Task: estimate the DFT (PBEsol) result for yttrium scandium indium nitride (YScIn₂N₄) (space group P4/mmm).
Answer: volume 12.8 Å³/atom

Q: What does DFT (PBEsol) give for CaSiTeO₆ (space group P6̄c2) (+4.5% [0001] uniaxial strain)?
A: The volume is 12.3 Å³/atom.

Q: What does PET-OMat-S (machine-learned potential) give for AgCu₂AuSn₂ intermetallic (space group I4mm)?
A: The volume is 18.7 Å³/atom.

Task: estimate the r2SCAN+D3(BJ) result for Cd₃SnSeTe₃ (space group R3m).
Answer: volume 35.1 Å³/atom

Q: What does HISS give for AuIn₂ intermetallic (space group Fm3̄m)?
A: The volume is 23.4 Å³/atom.
As measured, AuIn2 (Fm-3m) has a volume of 22.91 Å³/atom (diffraction).

Q: What does rVV10 give for C2Cl4S2 (space group P21/c) (at 3 GPa)?
A: The volume is 18.6 Å³/atom.

Task: estimate the DFT (PBEsol) result for scandium bismuth indium oxide (ScBi₂InO₆) (space group R3).
Answer: volume 13.9 Å³/atom

Task: estimate the DFT (PBEsol) result for IrPdNi2Ge2 (space group P4mm).
Answer: volume 13.1 Å³/atom

Q: What does MACE-MPA-0 (machine-learned potential) give for strontium lutetium oxide (Sr₃Lu₄O₉) (space group R3)?
A: The volume is 15.5 Å³/atom.

Q: What does Tersoff (force field) give for Si₇C (space group Amm2) ((010) plane strained biaxially by -1%)?
A: The volume is 16.9 Å³/atom.

Q: What does optPBE-vdW give for magnesium mercury zinc telluride (MgHg₂Zn₃Te₆) (space group P3m1)?
A: The volume is 33.2 Å³/atom.

Q: What does PET-OMAD-S (machine-learned potential) give for Ti₄Pt₄Si₃Ge (space group P4̄3m)?
A: The volume is 16.8 Å³/atom.